Calculated properties

[r2SCAN+rVV10] ScGe2TaO6 in #25: calculated Eg = 1.85 eV
[DFT (PBE)] β-tin Si in I41/amd, +2.4% uniaxial strain along [110]: calculated Eg = 0.00 eV; vs experiment: unstrained Si (diamond structure, Fd-3m): band gap 1.12 eV
[DFT (PBE)] NbWTe4 in P-6m2, +0.5% uniaxial strain along [1-100]: calculated Eg = 0.00 eV
[DFT (PBEsol)] K3OCl in Pm-3m: calculated Eg = 1.00 eV
[PBE+D3(BJ)] Al2BiBr in #8, on the lattice of Al2SbBr: calculated Eg = 0.20 eV
[optB88-vdW] TiGe in #216: calculated Eg = 0.24 eV
[HSE06@PBE] W3MoS8 in Pmm2, -1.2% biaxial strain in the (010) plane: calculated Eg = 1.35 eV; vs experiment: Mo0.25W0.75S2 (alloy, P63/mmc): optical gap 1.9 eV (1 layer, reflectance contrast at room temperature)
[GLLB-SC] CdZnSSe in #156, +1% biaxial strain in the (0001) plane: calculated Eg = 2.13 eV; vs experiment: Cd0.5Zn0.5S0.5Se0.5 (wurtzite, P63mc): band gap 2.45 eV (film, 300 K, optical transmission)
[LAK] TiNiSi4 in #38: calculated Eg = 0.00 eV
[GW (G0W0 from PBE)] Al3PAs2 in I-4m2: calculated Eg = 2.13 eV
[PBE0] TiO2 in Fd-3m, -1.5% biaxial strain in the (110) plane: calculated Eg = 5.70 eV; vs experiment: unstrained TiO2 (phase not stated): band gap 3.2 eV
[PW91] Re3B in #63, at 9 GPa: calculated Eg = 0.00 eV; vs experiment: Re3B (Cmcm) at ambient pressure: band gap 0 eV (a metal, no gap)
[optB88-vdW] Al6AsP2Sb3 in #8: calculated Eg = 0.42 eV
[rSCAN] TiNbAlC in P-6m2, -0.8% biaxial strain in the (0001) plane: calculated Eg = 0.00 eV
[DFT (PBEsol)] YRuB in #189: calculated Eg = 0.00 eV
[LDA (VWN)] ZrSSe, sheet, +2% biaxial strain in its plane: calculated Eg = 0.77 eV